Computed values

r²SCAN+D4 run on yellow HgI2 (space group Cmc2_1) finished: V/N = 41.0 Å3/atom [experimental value: volume 40.75 Å³/atom (diffraction)]
r²SCAN+rVV10 run on Ag2HgBr4 (space group Fd-3m) finished: V/N = 28.3 Å3/atom
r²SCAN+rVV10 run on NbSeBr3 (space group C2/c) finished: magnetic moment = 0.00 μ_B/atom
r²SCAN+rVV10 with independent particles and HSE06's gap, at long wavelengths run on Sr3Ga2P4 (space group C2/c), gap: HSE06, wavelength: 589, thickness: 500 finished: index of refraction n(λ → ∞) at the independent-particle level = 2.87, IPA birefringence Δn(0) in the static limit = 0.171
PBE run on CuNiF7 (space group P-1) finished: density = 4.00 g/cm³, ΔE vs. competing phases = 32 meV atom⁻¹, atomization energy per atom = 3.11 eV per atom, N(EF) = 0.65 per eV per atom
HSE06 run on KLuTiO4 (space group P21/m) finished: magnetic moment = 0.00 μ_B/atom
r²SCAN run on Ca2NpF8 (space group I4/mmm) finished: V/N = 14.9 Å3/atom
HSE06 run on HfMo2Te2O12 (space group P-42_1c) finished: computed band-gap energy = 4.13 eV
a study of an altermagnet's splitting in HSE06 (with r²SCAN's k-mesh correction) run on NiPdF4 (space group P2_1/c) (remark: from a coarse k-mesh) finished: average altermagnetic spin splitting (HSE06) = 0.041 eV
r²SCAN run on Ce4Ni2C4N (space group Pmmm) (remark: the magnetic order is undecided) finished: highest magnetic moment on any atom = 0.55 Bohr magnetons, spontaneous magnetization = 0.07 T, absolute value of the spin polarization at EF = 13 %, energy by which FM order is favored over the best competing order = -1 meV per magnetic atom
r²SCAN+rVV10 run on ThGeF8 (space group Pm) finished: bulk modulus B = 34 GPa
r²SCAN+U run on TiOF (space group Pca21) (remark: the magnetic order is undecided) finished: magnetic moment = 0.33 μ_B/atom
HSE06 run on CaBiO2Br (space group I4mm) finished: computed lowest direct bandgap = 3.48 eV
r²SCAN run on NbMoSi2N5 (space group R3m) finished: formation energy = -1.10 eV per atom
PBE run on TiVRhAl (space group F-43m) finished: V/N = 14.7 Å3/atom
r²SCAN run on K2Ga2Ti3O10 (space group R3) finished: formation energy = -2.68 eV per atom
PBE run on Heusler Ru2MnSi (space group Fm-3m) finished: highest magnetic moment on any atom = 2.94 Bohr magnetons, spontaneous magnetization = 0.00 T, absolute value of the spin polarization at EF = 0.0 %, energy by which FM order is favored over the best competing order = -37 meV per magnetic atom
r²SCAN+rVV10 run on ThNTe (space group P4/nmm) finished: V/N = 22.3 Å3/atom
r²SCAN run on HfIrGe (space group P31m) finished: density = 14.93 g/cm³, ΔE vs. competing phases = 7 meV atom⁻¹, atomization energy per atom = 6.68 eV per atom, N(EF) = 0.44 per eV per atom
r²SCAN+rVV10 run on KHSO4 (space group P2_1) finished: magnetic moment = 0.00 μ_B/atom
r²SCAN+rVV10 run on HgAu2TeS (space group P3_1) finished: density = 9.04 g/cm³, ΔE vs. competing phases = 71 meV atom⁻¹, atomization energy per atom = 2.85 eV per atom
r²SCAN+U run on CrSb3O6 (space group C2) finished: formation energy = -1.41 eV per atom
r²SCAN0 run on K2SiF6 (space group P-3m1) finished: computed lowest direct bandgap = 11.53 eV, density = 3.10 g/cm³, ΔE vs. competing phases = -73 meV atom⁻¹ [experimental value: K2SiF6 (Fm-3m): optical gap 9.6 eV (powder, 7.3 K, exciton peak in synchrotron VUV luminescence excitation spectrum); K2SiF6 (hieratite, Fm-3m): density 2.668 g/cm³ (observed)]
PBE run on Sr2Sb2Te (space group I4/mmm) finished: magnetic moment = 0.00 μ_B/atom